Computed values

Within HSE06 hybrid DFT, Y2PdGe2(100) (space group P4/mbm) (13.5 Å thick) is found to have an average DOS within approximately ±0.2 eV of the Fermi level of 0.453 states/eV per atom.
Within r²SCAN+rVV10, Be2SnSiP4(100) (space group I-4) (13.1 Å thick) is found to have an E_surf of 1.4 J/m2.
CuIn2AsSe2(100) (space group I-4m2) (6.3 Å thick) was studied in GAM, where its work function Φ equals 4.4 eV.
Within DFT-LDA, ScF3 (space group Pm-3m) is found to have a volume of 16 A^3/atom. In the lab, it shows a volume of 16.15 Å³/atom (300 K, diffraction).
Pt3Sn4 (space group C2/m) was studied in r²SCAN+SOC (remark: doubtful: it includes the strain energy of another functional's geometry), where its ΔE_f equals -0.4 eV atom⁻¹.
Within r2SCAN meta-GGA, neutral antisite Al on the Ga sublattice (Al_Ga) (site 1 of 2) in ZnGa3Al12 (space group P4/mmm) (32-atom supercell, referenced to the pure elements) is found to have a defect formation energy of -0.2 eV.
Within r2SCAN meta-GGA, ScNiCu(110) (space group I4mm) (4.5 Å thick) is found to have an E_surf of 1.2 J/m2.
Within r2SCAN meta-GGA, a neutral Ag-site vacancy (V_Ag) in NbCo4Ag (space group F-43m) (24-atom supercell, referenced to the pure elements) is found to have a defect formation energy of 1.7 eV.
ordered In2Se0.5S0.5 (space group Pm) was studied in SOGGA (remark: doubtful: it includes the strain energy of another functional's geometry), where its mixing energy relative to In2Se and In2S in the Cmcm structure equals 5.582 meV/atom.
Within HISS, Ni2PtF8(100) (space group C2/m) (9.2 Å thick) (remark: not the ground state) is found to have a largest atomic spin magnetic moment of 1.814 Bohr magnetons.
The (11-20) surface of RhTeS2 (space group R-3m) (8.8 Å film) was studied in r2SCAN meta-GGA, where its average DOS within approximately ±0.2 eV of the Fermi level equals 0.292 states/eV per atom.
An Y substitutional on Au (Y_Au) in A15 Ta3Au (1 out of 8) was studied in BLYP, where its average DOS within approximately ±0.4 eV of the Fermi level equals 1.072 states/eV per atom.
Within HSE06 hybrid DFT, neutral interstitial O (O_i) in LaPdIn4Ga2 (space group P4/mmm) (32-atom supercell, referenced to the pure elements) (remark: doubtful: it includes the strain energy of another functional's geometry) is found to have a defect formation energy of -2.2 eV.
A Zr substitutional on Sc (Zr_Sc) (next to 1 Co and 7 Ir) in Sc3Ir2Co (space group P-3m1) (16.7% Zr substitution) was studied in HSEsol (remark: doubtful: the average over energy may be far from the value at the Fermi level itself, and can even change the other way), where its spin polarization around the Fermi energy equals 35.51 %.
Within optB88-vdW, a neutral N-site vacancy (V_N) (next to 1 Ge) in Sn3GeSi2N8 (space group R3m) (28-atom supercell, referenced to the pure elements) (remark: doubtful: it includes the strain energy of another functional's geometry) is found to have a defect formation energy of 1.6 eV.
TiSb3P (space group Pm) was studied in r2SCAN meta-GGA (remark: doubtful: the cell and its end members may not have kept one structure), where its mixing energy relative to TiP4 and TiSb4 in the Cmmm structure equals 39.42 meV/atom.
TaWCr2(110) (space group Fm-3m) (8.6 Å thick) was studied in MACE-MPA-0 (machine-learned potential), where its E_surf equals 2.5 J/m2.
ordered Cd0.5Hg0.5S (space group P-4m2) was studied in PET-OMat-S (machine-learned potential), where its volume equals 27 A^3/atom.
Within rev-vdW-DF2, an atomically thin sheet of titanium disulfide (space group R3m) (layer count 5) (remark: doubtful) is found to have a work function Φ of 6.2 eV.
Within r2SCAN meta-GGA, a Cu substitutional on Ga (Cu_Ga) in Ba5Ga2Al3Sn (space group P-6m2) (1 out of 6) is found to have a substitution energy E_sub of 1.1 eV.
Within PBEsol+DMFT, an Al substitutional on Ga (Al_Ga) (site 3 of 3) in FeIr6Ga5 (space group C2/m) (1 out of 10) is found to have a largest paramagnetic-state d-shell local moment at long times of 2.826 Bohr magnetons and a largest instantaneous d-electron local moment of 2.960 Bohr magnetons.
Within HSEsol, Pb2CdS3(001) (space group Immm) (12.1 Å thick) is found to have a calculated minimum direct band gap of 1.918 eV.
ScHfZr2N4 (space group P2/m) was studied in DFT (PBEsol), where its average DOS within approximately ±0.4 eV of the Fermi level equals 0.278 states/eV per atom.
Within DFT (PBEsol), InGa4P2Sb3 (space group R3m) is found to have an average DOS within approximately ±0.2 eV of the Fermi level of 0.035 states/eV per atom.
Hf4AuZnC2 (space group P-6m2) was studied in r²SCAN+SOC, where its average DOS within approximately ±0.4 eV of the Fermi level equals 0.542 states/eV per atom.
Sr2TeBr2 (space group P-3m1) was studied in r2SCAN meta-GGA, where its calculated band-gap energy equals 3.3 eV.
Neutral antisite S on the Mo sublattice (S_Mo) (next to 2 Se and 4 Te) in Mo4SSe4Te3 (space group Cm) (24 atoms per supercell) was studied in r²SCAN+rVV10, where its average outward breathing displacement of the defect's nearest neighbours equals 0.135 Å and its greatest distance moved by any host atom equals 0.262 Å.
A neutral Si-site vacancy (V_Si) (next to 1 Co, 3 Ni and 6 Si) in Ti2CoNi2Si10 (space group R-3m) (45 atoms per supercell) was studied in DFT (PBEsol), where its average DOS within approximately ±0.4 eV of the Fermi level equals 0.346 states/eV per atom.
Within DFT (PBEsol), the (001) surface of K2TeSe3 (space group P21/c) (6.3 Å film) is found to have an E_surf of 0.1 J/m2.
Within r²SCAN+D3(BJ), In2S2Se (space group R-3m) is found to have an electron band mass of 0.25 m_0.
The (001) surface of Au3Cu (space group Pmmn) (9.8 Å film) was studied in HSE06 hybrid DFT (remark: doubtful: it includes the strain energy of another functional's geometry), where its E_surf equals 0.9 J/m2.
K4Li2AsSb (space group Amm2) was studied in HSE06 hybrid DFT, where its ΔE_f equals -0.5 eV atom⁻¹.